DFT results

| Formula | Symmetry | Method | Atomic volume [A^3/atom] | observed |
|---|---|---|---|---|
| tetragonal BaSr3Pt2 | P-4m2 | r²SCAN+rVV10 | 34 | - |
| Sc3IrC4 | C2/m | r²SCAN | 12 | volume 11.57 Å³/atom (diffraction) |
| monoclinic DyReN2 | C2/m | r²SCAN | 12 | - |
| HgTh2N2 | I4/mmm | r²SCAN | 22 | - |
| Cu6P2S | I4/mmm | r²SCAN | 14 | - |
| NaHSe | Pmc21 | r²SCAN | 20 | - |
| TlVTeO5 | Cc | r²SCAN+rVV10 | 15 | - |
| hexagonal LaPo | P-6m2 | r²SCAN+rVV10 | 37 | - |
| vacancy-ordered double perovskite Cs2HfBr6 | - | r²SCAN+rVV10 | 35 | - |
| hexagonal MoNiP | P-62m | r²SCAN | 12 | volume 12.24 Å³/atom (diffraction) |
| Cs2ZnBr4 | Pnma | r²SCAN+rVV10 | 37 | volume 38.24 Å³/atom (diffraction) |
| Na3LaOBr4 | P4/nmm | r²SCAN | 25 | - |
| monoclinic KNa4Cl5 | C2/m | r²SCAN+rVV10 | 23 | - |
| trigonal PbGeTeO6 | P312 | r²SCAN+rVV10 | 14 | - |
| orthorhombic MnFeO4 | Cmmm | r²SCAN | 9 | - |
| tetragonal CaCoSi | P4/nmm | r²SCAN+rVV10 | 18 | - |